Calculated properties

At the DFT-r2SCAN level, AsMnNaO7P (P1, #1) shows a maximum atomic magnetic moment μ_max of 3.28 μB, a spontaneous magnetization of 0.00 T and an energy of the lowest non-ferromagnetic order relative to the ferromagnetic state of -4 meV per magnetic atom.
At the r2SCAN+rVV10 level, fergusonite LuNbO4 (C2/c) shows a formation enthalpy of -3.48 eV/atom.
According to r2SCAN+U, AsCoO4 (I-4, #82) (element: Li) has an avg. E_bind of interstitial Li of 4.44 eV/atom, an average Li intercalation voltage of 4.44 V, a volume expansion upon Li insertion of -8.7 %, an inserted Li per f.u. of 1 and an energy above the convex hull of competing phases when fully loaded with lithium of 15 meV per atom.
According to r2SCAN+U+rVV10, BiF6Mn (P42/m, #84) has a crystallographic density Dx of 6.39 g cm⁻³ and a signed distance to the hull of all other phases (positive above) of 49 meV per atom.
According to r2SCAN+rVV10, Ti2FeCo2Sb2 (P-4m2) has a crystallographic density Dx of 8.08 g cm⁻³, a signed distance to the hull of all other phases (positive above) of 195 meV per atom, an E_coh per atom of 4.71 eV/atom and a D(EF) of 0.24 per eV per atom.
At the DFT-PBE level, CaILaO6 (P-31c, #163) (spin polarization neglected) shows a mean atomic volume of 15.1 Å³/atom.
According to r2SCAN, on the structure from r2SCAN+rVV10, sulvanite (Cu3S4V) has an electronic contribution to the dielectric constant (r2SCAN) of 7.00.
At the HSEsol level, AgSbSe4Sn2 (C2/m, #12) shows a crystallographic density Dx of 6.59 g cm⁻³ and a signed distance to the hull of all other phases (positive above) of 41 meV per atom.
At the DFT-HSE06 level, AgPRb2 (Cmcm, #63) shows a calculated bandgap energy of 1.79 eV.
According to r2SCAN+rVV10, SrEuN (R3m) (remark: the magnetic order is undecided) has a net magnetization of 0.00 μ_B/atom.
At the r2SCAN+rVV10 level, Cu3S3Sc (R-3, #148) shows a formation enthalpy of -0.95 eV/atom.
At the DFT-r2SCAN level, IrMnNi2 (P4/mmm, #123) shows a maximum atomic magnetic moment μ_max of 3.45 μB, a spontaneous magnetization of 1.13 T, an abs(P(EF)) of 27 % and an energy of the lowest non-ferromagnetic order relative to the ferromagnetic state of 20 meV per magnetic atom.
At the r2SCAN+rVV10 level, Pb(AsF6)F (C2/m) shows a mean atomic volume of 14.3 Å³/atom. In experiments on Pb(AsF6)F (P-1), the volume is 13.17 Å³/atom (diffraction).
According to r2SCAN+rVV10, Cs2MnFeCl6 (Amm2) has a formation enthalpy of -1.87 eV/atom.
According to DFT-r2SCAN, GeS4Y2 (Fd-3m, #227) has a net magnetization of 0.00 μ_B/atom.
According to DFT-PBEsol, NaTl3 (Pm-3m) has a net magnetization of 0.00 μ_B/atom.
At the DFT-HSE06 level, Ra2AcNbO6 (I4/m) shows a mean atomic volume of 17.2 Å³/atom.
At the DFT-r2SCAN level, Sc6RuPtGa (Immm) shows a net magnetization of 0.05 μ_B/atom.
At the r2SCAN+rVV10 level, K2Se8Si2Zn3 (C2, #5) shows a calculated smallest valence-to-conduction band separation at the same k-point of 2.23 eV.
At the the learned potential PET-OMATPES, at its own relaxed structure and not DFT's level, La2NiO6Y (P-1, #2) shows a MLIP-optimized volume of 14.49 Å³/atom, a formation energy from geometry optimization with a machine learning interatomic potential alone of -3.042 eV/atom and a distance to the convex hull for the structure optimised solely with a machine-learnt potential of 103 meV per atom.
At the DD-r2SCANH level, calcium magnesium orthosilicate (CaMgSiO4) (P-1, #2) shows a calculated bandgap energy of 8.42 eV.
At the diffusion Monte Carlo on cohesion (with LDA's fixed nodes) level, rock-salt strontium monoxide shows a DMC cohesive energy of 5.18 eV/atom. As measured, it has a cohesive energy of 5.205 eV per atom.
At the DFT-r2SCAN level, CCoTa2 MAX phase shows a G-modulus of 94 GPa and a Young modulus of 248 GPa.
According to DFT-HSE06, LaO6Pb2Sb (R3, #146) has a mean atomic volume of 15.9 Å³/atom.